| Formula | Space group | System | Method | Volume [Å³/atom] | measured |
|---|---|---|---|---|---|
| GaB<sub>2</sub>N<sub>2</sub>P | Cm | - | PET-OMat-S (machine-learned potential) | 13 | - |
| NbTa<sub>2</sub>Al<sub>6</sub> | C222 | - | DFT-r2SCAN | 17 | - |
| nickel monoxide | P4<sub>2</sub>/mnm | - | WC | 11 | NiO (Fm-3m): volume 9.11 Å³/atom (diffraction) |
| EuCo<sub>2</sub>Si<sub>2</sub> | I4/mmm | (001) in-plane biaxial strain of -2% | MACE-MPA-0 (machine-learned potential) | 15 | - |
| ordered Ta<sub>1.5</sub>Nb<sub>0.5</sub>O<sub>5</sub> | Pmm2 | (001) in-plane biaxial strain of +0.5% | DFT-PBE | 13 | - |
| CsKSnCl<sub>6</sub> | F-43m | under uniaxial strain of -1.6% in the [001] direction | rev-vdW-DF2 | 30 | - |
| CuGaSSe | Cc | - | DFT-PBEsol | 20 | - |
| zinc-blende GaAs | F-43m | -3% uniaxial strain along [001] | RPBE | 24 | unstrained GaAs (F-43m): volume 22.59 Å³/atom (diffraction) |
| Sn<sub>3</sub>S<sub>5</sub>Se | P3m1 | under uniaxial strain of +1% in the [11-20] direction | PBE+D3 | 24 | - |
| aluminium arsenide | - | - | DFT-r2SCAN | 23 | volume 22.67 Å³/atom (diffraction) |
| GeSi<sub>2</sub>O<sub>6</sub> | C222 | - | PET-OMat-S (machine-learned potential) | 15 | - |
| RuCoNi2Ge4 | Pm | - | DFT-r2SCAN | 14 | - |